Simulation summary

formula & space group & case & functional & result & experimental value \\
\hline
ScMnCo4 & P63mc & - & DFT-r2SCAN & density 7.17 g/cm³; cohesive energy 4.60 eV/atom; states at Fermi level 0.76 per eV per atom & - \\
ThCr2Si2-type LaCo2P2 & - & - & DFT-PBE & net magnetic moment 0.2 μB per atom & net moment = 0.184 μB/atom (at 2 K, from Arrott plots of the magnetisation, on a single crystal) \\
orthorhombic Sr3Al2Sn2 & Immm & - & DFT-r2SCAN & net magnetic moment 0.0 μB per atom & - \\
tetragonal Ba2HfSe4 & I4/mmm & - & DFT-r2SCAN & volume 31 Å³ per atom & - \\
orthorhombic LaGdMoO6 & C222 & - & DFT-r2SCAN & volume 14 Å³ per atom & - \\
tetragonal KB2F7 & P-42_1m & - & DFT-PBE & volume 15 Å³ per atom & - \\
trigonal KAu3S2 & P-3m1 & element: K & PET-MAD, harmonic (on a structure that the potential relaxed and DFT didn't) & lowest optical phonon at Γ (negative if imaginary) by a learned potential 46 cm⁻¹; highest phonon at Γ without the LO shift by a learned potential 338 cm⁻¹; lowest phonon among the waves that double the cell (negative if imaginary) by a learned potential 12 cm⁻¹; most imaginary phonon (negative, or 0 if there is none) by a learned potential 0 cm⁻¹; top of the phonon spectrum by a learned potential 342 cm⁻¹; mean phonon frequency by a learned potential 135 cm⁻¹ & - \\
cubic FeCo3 & Pm-3m & - & DFT-PBE & largest atomic moment 2.62 μB; magnetisation 1.94 T; size of the spin polarisation at Fermi level 67 %; lead of parallel spins over the best other order 111 meV per magnetic atom & - \\
α-SnS & - & - & DD-RSH-CAM with spin-orbit coupling & calculated excess of the least direct gap over the band gap by DD-RSH-CAM 0.30 eV & - \\
rhombohedral Ba3WO6 & R-3c & - & DFT-r2SCAN & formation energy -2.9 eV per atom & - \\
TlAgI2 & I4/mcm & - & HSE06+D3 & calculated least direct gap 1.86 eV; calculated band gap with spin-orbit coupling 1.56 eV; density 7.43 g/cm³; energy above competing phases -8 meV/atom & - \\
rhombohedral Tl3FeF6 & R-3 & - & DFT-PBE & density 6.69 g/cm³; energy above competing phases -29 meV/atom; cohesive energy 3.77 eV/atom & - \\